First-principles data

compound, symmetry, system, expt., method, result
Ga5InTe3Se3, #8, -, -, rVV10, theoretical lowest direct bandgap 0.428 eV
Ca2CuO2Cl, R-3m, -, -, WC, theoretical lowest direct bandgap 2.821 eV
CS2 (carbon disulfide), #167, pressure: 4 GPa, -, HSE06+D3(BJ), theoretical lowest direct bandgap 3.032 eV
MgNaRbO2, #15, "biaxial ε∥ = +1.5%, (001) plane", -, evGW0@r2SCAN, theoretical lowest direct bandgap 5.248 eV
MgCdGe2P3As, P1, -, -, rVV10, theoretical lowest direct bandgap 0.982 eV
PtK2, #225, -, -, HSE06 hybrid DFT, theoretical lowest direct bandgap 2.225 eV
Bi2BaO4, #12, pressure: 6 GPa, -, B1WC, theoretical lowest direct bandgap 3.554 eV
InNaGeF6, #149, -, -, DFT-LDA, theoretical lowest direct bandgap 3.786 eV
InK2F5, #123, -, -, optB88-vdW, theoretical lowest direct bandgap 4.539 eV
ordered Sn0.5Ge0.5O2, #65, "biaxial ε∥ = +1.5%, (001) plane", -, evGW@r2SCAN, theoretical lowest direct bandgap 3.505 eV
Cs2SeI4, #139, "(001) biaxial strain, ε∥ = +2.4%, ε⊥ = 0", -, DD-RSH-CAM, theoretical lowest direct bandgap 3.792 eV
Au4RbKCs2Se4, #44, "+2% uniaxial deformation along [100], cell otherwise fixed", -, r2SCAN meta-GGA, theoretical lowest direct bandgap 2.331 eV
SnWS2Te2, #5, -, -, DFT-LDA, theoretical lowest direct bandgap 1.436 eV
TiLa2SrO6, #148, -, -, WC, theoretical lowest direct bandgap 3.288 eV
RbPSe3, #71, -, -, HSE06 hybrid DFT, theoretical lowest direct bandgap 1.588 eV
Ga2Te5 (digallium pentatelluride), #87, uniaxially strained by +1.5% along [100], "Ga2Te5 (I4/m): smallest direct gap = 1.36 eV (film, optical absorption corrected for scattering)", TASK, theoretical lowest direct bandgap 1.856 eV
MgSrBaSb2, #36, -, -, HISS, theoretical lowest direct bandgap 1.506 eV; hole effective mass mh* harmonically averaged over directions 0.372 m0
Nb2YK3O8, #164, -, -, B3LYP+SOC, theoretical lowest direct bandgap 6.293 eV
YRb2SbTe4, #10, at the lattice parameters of K2YSbTe4, -, evGW0@r2SCAN, theoretical lowest direct bandgap 2.083 eV
Ga2SeTe2, #44, "biaxial ε∥ = +1%, (001) plane", "unstrained Ga2SeTe2 (defect zincblende, vacancies without long-range order, F-43m): band gap = 1.27 eV (optical transmission and reflectance)", LC-ωPBE, theoretical lowest direct bandgap 6.519 eV
ordered CdS0.75Se0.25, #139, -, -, HSE06 hybrid DFT, theoretical lowest direct bandgap 1.753 eV
GaInCu2Se4, #82, -, -, evGW0@r2SCAN, theoretical lowest direct bandgap 2.451 eV
Zn3Ca2Se3TeS, #8, -, -, r2SCAN meta-GGA, theoretical lowest direct bandgap 1.659 eV
GaAl3Cd4As4O4, #1, -, -, optB86b-vdW, theoretical lowest direct bandgap 0.387 eV
iridarsenite (IrAs2), P21/c, -, -, HSE06 hybrid DFT, theoretical lowest direct bandgap 1.567 eV
Mg2Si, Fm-3m, +2.4% uniaxial strain along [001], unstrained Mg2Si (Fm-3m): smallest direct gap = 2.17 eV, r2SCANh, theoretical lowest direct bandgap 2.736 eV; ΔE vs. the undeformed cell 4.527 meV atom⁻¹; uniaxial tensile stress (negative in compression) 2.894 GPa
MgSiO3 (magnesium metasilicate), #155, -, "MgSiO3 (enstatite, Pbca): band gap = 8.8 eV (300 K, normal-incidence specular reflectance)", GW (G₀W₀@r2SCAN), theoretical lowest direct bandgap 8.515 eV
Zn3Mg3S5Se, #156, -, -, HSE06 hybrid DFT, theoretical lowest direct bandgap 3.041 eV
GaScIn2N4, I4/mmm, at 8 GPa, -, TASK, theoretical lowest direct bandgap 2.831 eV
Cu3RbSe2, #164, -, -, DFT-LDA, theoretical lowest direct bandgap 1.371 eV
MgCd3Zn3S7, R3m, -, -, HSE06 hybrid DFT, theoretical lowest direct bandgap 2.593 eV
BaY2O4, Fd-3m, +1.5% biaxial strain in the (110) plane, -, revM11, theoretical lowest direct bandgap 10.25 eV